coesite (SiO₂), -0.8% uniaxial strain along [001]
functional: PBEsol
mean atomic volume: 11.6 A^3/atom
experimental value: unstrained SiO2 (C2/c): volume = 12.71 Å³/atom (diffraction)

NiCs₂H₅ (P4/mmm)
functional: r²SCAN+rVV10
mean atomic volume: 18.7 A^3/atom

NiPt (Pmma), at 9 GPa
functional: MACE-MPA-0 (machine-learned potential)
mean atomic volume: 13.0 A^3/atom

2H-MoTe2 (P63/mmc)
functional: rVV10
mean atomic volume: 26.6 A^3/atom
experimental value: volume = 24.96 Å³/atom (diffraction)

Sn₄Si₉C (Cm), +0.8% uniaxial strain along [001]
functional: BEEF-vdW
mean atomic volume: 22.3 A^3/atom

C₃₈H₂₂ (P2₁/c), at 1 GPa
functional: rVV10
mean atomic volume: 9.6 A^3/atom
experimental value: C38H22 (P21/c) at ambient pressure: volume = 10.64 Å³/atom (173 K, diffraction)

FeLiC₂O₆ (R-3)
functional: PBEsol
remark: not the ground state
mean atomic volume: 9.2 A^3/atom

BiCu₂TlCl₆ (R-3)
functional: SevenNet-0 (machine-learned potential)
mean atomic volume: 30.3 A^3/atom

ordered Ga₀.₅In₀.₅As (Pmc2₁)
functional: PBEsol
mean atomic volume: 25.4 A^3/atom

La2Ir3CuGa4 (P-4m2)
functional: PET-OMat-S (machine-learned potential)
mean atomic volume: 19.3 A^3/atom

PtTiGe₂ (Pmc2₁), +3% uniaxial strain along [010]
functional: PBEsol
mean atomic volume: 16.2 A^3/atom

Ir₇Ti (Fm-3m)
functional: HSE06
mean atomic volume: 14.1 A^3/atom

NbMoSe₂Te₂ (P3m1)
functional: BEEF-vdW
mean atomic volume: 24.8 A^3/atom

NiSb4Te7 (P-3m1), at 8 GPa
functional: r²SCAN+rVV10
mean atomic volume: 25.9 A^3/atom

CI₄ (C2/c), at 8 GPa
functional: HSE06+D3
mean atomic volume: 26.6 A^3/atom

Co₅Ti₃ (Cmmm), -0.5% uniaxial strain along [001]
functional: MEAM (force field)
mean atomic volume: 12.2 A^3/atom